With optB88-vdW, we obtain for the calcium tungsten oxide CaWO₄ (#88) (uniaxial strain ε = -2% along [001]) an average volume per atom of 13.1 Å³ per atom. Measurements on unstrained CaWO4 (I41/a) find a volume of 13.03 Å³/atom (diffraction).
With mBEEF, we obtain for SnSiO₄ (#88) an average volume per atom of 9.7 Å³ per atom.
With HISS, we obtain for GaInAsP (#115) an average volume per atom of 23.7 Å³ per atom.
With HSEsol, we obtain for BaMgAl₂Ga intermetallic (#22) an average volume per atom of 24.1 Å³ per atom.
With HISS, we obtain for the niobium titanium indium boride NbTi₂InB (#123) an average volume per atom of 16.0 Å³ per atom.
Calculations on the titanium osmium silicide TiOs₂Si (#225) with PET-MAD-S 1.6 (machine-learned potential) yield an average volume per atom of 13.5 Å³ per atom.
With GGA-PBEsol, we obtain for the zirconium gallium nitride Zr₄GaN₃ (#221) an average volume per atom of 13.8 Å³ per atom.
Calculations on V5Ag (Cmmm) with PET-MAD-S 1.6 (machine-learned potential) yield an average volume per atom of 14.0 Å³ per atom.
Calculations on PoGa2S4 (I4/m) (+1.2% biaxial strain in the (001) plane) with r2SCAN+rVV10 yield an average volume per atom of 24.3 Å³ per atom.
With MACE-MPA-0 (machine-learned potential), we obtain for the magnesium antimonide Mg₇Sb (#187) an average volume per atom of 23.1 Å³ per atom.
Calculations on YNi₃Cu₂ intermetallic (#191) (+1.5% (0001) biaxial strain) with r²SCAN yield an average volume per atom of 13.9 Å³ per atom.
Calculations on the lithium thallium iodide Li₂TlI₃ (#115) (at a pressure of 4 GPa) with PBEsol+D3(BJ) yield an average volume per atom of 27.6 Å³ per atom.
With DFT-LDA, we obtain for In₃AgAs₂S₂ (#115) an average volume per atom of 25.4 Å³ per atom.
With SG4, we obtain for Ti₂MoNi intermetallic (#65) an average volume per atom of 14.3 Å³ per atom.
Calculations on CuAcSO₆ (#149) with SevenNet-l3i5+D3(BJ) (machine-learned potential) yield an average volume per atom of 11.9 Å³ per atom.
With GGA-PBEsol, we obtain for PbCs₂Cl₂At₂ (#139) (at a pressure of 6 GPa) an average volume per atom of 35.0 Å³ per atom.
Calculations on Cd₃ZnS₂Se₂ (#160) with HISS yield an average volume per atom of 20.4 Å³ per atom.
Calculations on BaMgAu₂Al₂ intermetallic (#164) with r2SCAN-L yield an average volume per atom of 23.2 Å³ per atom.
With GGA-PBEsol, we obtain for RbTlS (P3m1) an average volume per atom of 33.1 Å³ per atom.
Calculations on the calcium indium germanide CaIn₂Ge₂ (#164) with r²SCAN yield an average volume per atom of 25.1 Å³ per atom.
Calculations on In₂AsSb (#122) with GGA-PBEsol yield an average volume per atom of 31.3 Å³ per atom.
With r²SCAN, we obtain for the strontium calcium gold silicide Sr₂CaAu₃Si₆ (#12) an average volume per atom of 21.3 Å³ per atom.
Calculations on BeZn3S2Se2 (Cmm2) (-1% biaxial strain in the (001) plane) with GGA-PBEsol yield an average volume per atom of 19.1 Å³ per atom.
Calculations on HfPt₂Au intermetallic (#139) (-0.5% (001) biaxial strain) with HSE yield an average volume per atom of 16.5 Å³ per atom.